Computed values

When AgH4AsO4 [P2/m, #10] is calculated with MACE-MPA-0+D3(BJ) (machine-learned potential), the atomic volume is 10 A^3/atom. We ran PBEsol on CsLiAu2 [P4/mmm, #123] (at 2 GPa) and found that its atomic volume is 22 A^3/atom. We ran PET-OMat-S (machine-learned potential) on MgZnO2 [Pm, #6] (biaxial ε∥ = +0.5%, (001) plane) and found that its atomic volume is 10 A^3/atom. When AlNi [R-3m, #166] is calculated with SevenNet-0 (machine-learned potential), the atomic volume is 13 A^3/atom. When AlNi (Pm-3m) is measured, the volume is 11.96 Å³/atom (diffraction).